Simulation summary

PET-OMat-S (machine-learned potential) run on CdBeSSe [P3m1] finished: B_0 = 59 GPa
PET-OMAD-S (machine-learned potential) run on K₂IBr [P4/mmm, #123] finished: B_0 = 13 GPa
DFT-PBEsol run on B3 AlP, under an applied pressure of 4.5 GPa finished: B_0 = 105 GPa; vs experiment: AlP (F-43m) at ambient pressure: bulk modulus 95 GPa
DFT (r2SCAN) run on AlCu₂Ni [F-43m, #216] finished: B_0 = 168 GPa
PET-OMat-S (machine-learned potential) run on VWGeSi₃ [P4mm, #99] finished: B_0 = 179 GPa
DFT-PBEsol run on L12 Ti3Al [Pm-3m] finished: B_0 = 120 GPa; vs experiment: Ti3Al (P63/mmc): bulk modulus 113 GPa
DFT-PBEsol run on Li₃Sb [Fm-3m, #225], under uniaxial strain of -0.75% in the [111] direction finished: B_0 = 35 GPa
PET-OMAD-S (machine-learned potential) run on AuCu2 [Fd-3m] finished: B_0 = 160 GPa